How well do first-principles methods describe NaAu(IO3)4 (P1)?

Band gap: calculated: r2SCAN meta-GGA 2.57 eV; DD-r²SCANH with spin-orbit coupling 4.50 eV; GGA-PBE 2.17 eV; HSE06 hybrid DFT 3.60 eV | measured: 2.6 eV
Volume: calculated: GGA-PBE 17.12 Å³/atom; r2SCAN meta-GGA 15.7 Å³/atom | measured: 15.52 Å³/atom (293 K, diffraction)